Calculated properties

Within BLYP, Ti2AlC MAX phase in P63/mmc is found to have an atomic volume of 14.4 Å³/atom. hcp zinc in P63/mmc was studied in revPBE+D3, where its atomic volume equals 13.8 Å³/atom. Experimentally, it has a volume of 15.21 Å³/atom (diffraction). Within HSE06, dichromium nitride in P-31m is found to have a spin moment per Cr atom of 2.70 μB. Within HSEsol, tantalum trichloride in C2/m is found to have a calculated bandgap of 1.28 eV. Tl2SnS3 in C2/m (r2SCAN+rVV10 optimized structure) was studied in G₀W₀@PBE, where its calculated bandgap equals 1.67 eV. In experiments on it, the band gap is 1.44 eV (indirect). Within SCAN, niobium pentabromide in P-1 is found to have a unit-cell edge length a of 6.637 Å, a cell parameter along the b axis of 7.205 Å, a unit-cell parameter c of 9.776 Å, an α of 109.07 degrees, a unit-cell angle β of 90.86 degrees and a γ of 116.16 degrees. hexavanadium tridecaoxide in C2/m was studied in PBE+U, where its net spin moment equals 0.21 μ_B/atom. Within r2SCAN+U, kagome-staircase nickel orthovanadate is found to have a net spin moment of 0.15 μ_B/atom. Within revTPSS, zircon-type holmium orthophosphate is found to have a G (polycrystalline average) of 64.2 GPa, a Young's modulus of a randomly oriented polycrystal of 168 GPa, a ν_iso of 0.308, a C11 of 270 GPa, a C12 of 29.3 GPa and a C13 of 97.1 GPa. In the lab, it shows a Young's modulus of 170 GPa (polycrystal, 98% dense) and a Poisson's ratio of 0.299 (polycrystal, 98% dense). Within r2SCAN+rVV10, rock-salt lead(II) selenide is found to have a unit-cell edge length a of 6.140 Å. Experiment gives it a = 6.14 Å (rock salt, 298 K). Within BEEF-vdW, alpha-sodium aluminum fluoride is found to have a ΔEf of -3.26 eV/atom. When it is measured, the formation enthalpy is -3284 kJ/mol (cryolite, 298 K). FeB-type YPt was studied in HSEsol, where its ΔEf equals -1.36 eV/atom. Measurements on YPt (Pnma) find a formation enthalpy of -208 kJ/mol (powder, direct synthesis calorimetry at 1473 K). Within G₀W₀@r2SCAN, plus r2SCAN's shift by spin-orbit coupling, chalcopyrite cadmium silicon arsenide in I-42d (r²SCAN-relaxed geometry) is found to have a calculated bandgap of 1.45 eV. Experimentally, it has a band gap of 1.55 eV (chalcopyrite, 298 K, direct). zinc-blende cuprous bromide was studied in PBEsol, where its ΔEf equals -0.21 eV/atom. Measurements on it find a formation enthalpy of -105 kJ/mol, or -0.544 eV/atom (cubic). VCl3 in R-3 was studied in BEEF-vdW, where its atomic volume equals 25.8 Å³/atom. When it is measured, the volume is 22.62 Å³/atom (diffraction). Within PBE+D3, rock-salt BaO in Fm-3m is found to have a unit-cell edge length a of 5.529 Å. As measured, it has a = 5.523 Å (face-centred cubic). Within SCAN, YAg2 in I4/mmm is found to have an atomic volume of 20.9 Å³/atom. cesium antimony bromide in P-3m1 was studied in HSE06, where its calculated bandgap equals 2.56 eV. In experiments on it, the optical gap is 2.3 eV (powder). Within optB88-vdW, thulium nickel borocarbide in I4/mmm is found to have an atomic volume of 10.7 Å³/atom. Within r2SCAN, BiSbTeSe2 in R3m is found to have a calculated bandgap of 0.75 eV. In experiments on BiSbTeSe2 (alloy, R-3m), the band gap is 0.26 eV (5 K, onset of infrared transmittance). Within HSE06, CsMnBr3 in P63/mmc is found to have a calculated bandgap of 4.76 eV. rock-salt thorium monosulfide was studied in optB86b-vdW, where its ΔEf equals -1.95 eV/atom. Experimentally, it has a formation enthalpy of -395.4 kJ/mol (298.15 K). Within AFQMC, bertrandite Be4Si2O7(OH)2 (r²SCAN-relaxed geometry) (remark: in a supercell of 34 atoms, carried to the infinite crystal by the RPA) is found to have an atomic volume of 8.9 Å³/atom. In the lab, it shows a volume of 8.94 Å³/atom (diffraction). Within rev-vdW-DF2, rutile cobalt fluoride is found to have a C33 of 190 GPa, a C44 of 33.2 GPa and a C66 of 84.2 GPa. CsInCl3 in I4/m was studied in vdW-DF-cx, where its ΔEf equals -1.63 eV/atom. Within HSE06, orthorhombic lanthanum indate is found to have a calculated bandgap of 4.34 eV. Within r2SCANh, Tm2S3 in Ia-3 (on the r2SCAN structure) (remark: 4f levels left out) is found to have a calculated direct gap Eg^dir of 3.22 eV. Within revPBE, Lu5Sn3 in P63/mcm is found to have an atomic volume of 27.1 Å³/atom. TbVO4 in I41/amd was studied in optB86b-vdW, where its G (polycrystalline average) equals 50.1 GPa, its Young's modulus of a randomly oriented polycrystal equals 134 GPa, its ν_iso equals 0.338, its C11 equals 253 GPa, its C12 equals 48.9 GPa and its C13 equals 85.6 GPa. Experimentally, TbVO4 (I41/amd) has a C11 of 240 GPa and a C12 of 55 GPa. pyrochlore lanthanum hafnium oxide in Fd-3m was studied in r2SCAN+rVV10, where its atomic volume equals 14.1 Å³/atom. Within r2SCAN, BiCuOSe in P4/nmm is found to have a unit-cell edge length a of 3.916 Å and a unit-cell parameter c of 9.035 Å. Experimentally, BiCuOSe (P4/nmm) has a = 3.927, c = 8.926 Å (powder XRD). Within vdW-DF-cx, olivine-type Mg2GeSe4 is found to have a unit-cell edge length a of 13.468 Å, a cell parameter along the b axis of 7.839 Å and a unit-cell parameter c of 6.342 Å.